[r2SCAN+U] Co2VO4 (space group P41): ΔE_f = -1.8 eV per atom
[r2SCAN] pyrite-type PtP2 (space group Pa-3), temperature: 600, doping: 21: complexity factor N_v*K* for n-type doping of 10²¹ carriers/cm³ at 600 K = 5.0, thermoelectric power factor (PF) anisotropy ratio, best/worst axis, with electron doping optimized for the best axis (T = 600 K) = 1.0, Fermi surface complexity factor at a hole concentration of 10²¹ cm⁻³ and 600 K = 8.6, p-type power factor anisotropy at 600 K (best-axis peak over worst-axis value at the same doping) = 1.0
[r2SCAN] tantalum rhenium boride (TaReB) (space group No. 46), (011) surface: surface energy σ = 3.1 J m⁻²
[PBEsol] beryllium gallium oxide (Be2Ga2O5) (space group No. 46): magnetic moment = 0.0 μB/atom
[r2SCAN] HfGe2N4 (102) surface (space group No. 91) (remark: may be polar): surface energy σ = 1.5 J m⁻²
[r2SCAN] Zr5Al2SiN (space group No. 12): ΔE_f = -0.9 eV per atom
[r2SCAN+rVV10] yttrium tungsten boride (YWB4) (space group No. 55), (110) surface: surface energy σ = 3.0 J m⁻²
[phonons alone in r2SCAN, at 300 K] Rh2As (space group Fm-3m): conduction-electron mean free path at room temperature calculated with r2SCAN plus any correction for spin-orbit interaction = 23.1 nm, phonon-limited electrical resistivity at room temperature (r2SCAN, including any spin-orbit correction) = 4.53 μΩ cm
[r2SCAN] zirconium platinum antimonide (Zr3Pt3Sb4) (space group No. 220): cell volume per atom = 21 Å^3/atom
[r2SCAN] α-cristobalite SiO2 (101) surface (space group No. 92): ionization potential (IP) = 7.8 eV; vs measured: SiO2 (amorphous): ionisation energy = 9.4 eV
[isotropic Eliashberg theory in r2SCAN] Ti4MoAl (space group Cmmm): isotropic Migdal–Eliashberg critical temperature = 1.2 K
[r2SCAN+rVV10] rubidium silver gallium sulfide (Rb3Ag2GaS4) (space group No. 14): incompressibility = 23 GPa
[an index that was given by hand] half-Heusler HfCoBi (space group No. 216), gap: HSE06, wavelength: 365, period: 100, width: 30, height: 150 (remark: with an index that was given by hand): wire-grid polarisation extinction ratio for 365 nm light = 64.2 dB, wire-grid polarizer transmittance at 365 nm = 58 %, refractive index n of the film at 365 nm = 4.01, film extinction coefficient at 365 nm = 2.53
[r2SCAN+U] chromium iridium vanadium oxide (CrIr2V3O12) (space group No. 74) (remark: the magnetic order is undecided): site magnetic moment (max.) = 2.39 μB, magnetization = 0.14 T, energy of the lowest non-ferromagnetic order relative to the ferromagnetic state = 0.0 meV per magnetic atom
[r2SCAN] LiLu2Mg2AsS4 (31-2) surface (space group No. 12): ionization potential (IP) = 4.7 eV
[r2SCAN+rVV10] rubidium praseodymium cadmium sulfide (RbPrCdS3) (space group No. 63), (011) surface: surface energy σ = 0.5 J m⁻²
[r2SCAN] HfTiN2 (space group I41/amd): G-modulus = 178 GPa, Young's modulus (Y) = 439 GPa
[r2SCAN+rVV10] In2AlAsSe3 (space group No. 17): density = 4.93 g cm⁻³, formation energy with respect to competing phases = 22 meV per atom, cohesive energy = 3.57 eV per atom
[r2SCAN] tin tungsten oxide (Sn3W2O9) (space group No. 14): computed band gap = 2.9 eV
[r2SCAN] Ti2Fe2Ir2ZnSi (space group No. 99): ΔE_f = -0.6 eV per atom
[r2SCAN] ScB2C2 (space group P4/mbm): G-modulus = 117 GPa, Young's modulus (Y) = 291 GPa
[HSE06] Zn4SiO6 (space group I-4): cell volume per atom = 12 Å^3/atom
[r2SCAN+rVV10] yttrium antimonide (YSb) (space group No. 216): cell volume per atom = 41 Å^3/atom; vs measured: YSb (Fm-3m): volume = 29.28 Å³/atom (diffraction)
[HSE06, on the structure from r2SCAN+U, of the electrons alone, at long wavelengths] MnTiSiO5 (space group No. 2): index of refraction (n) = 1.991, n_max − n_min = 0.131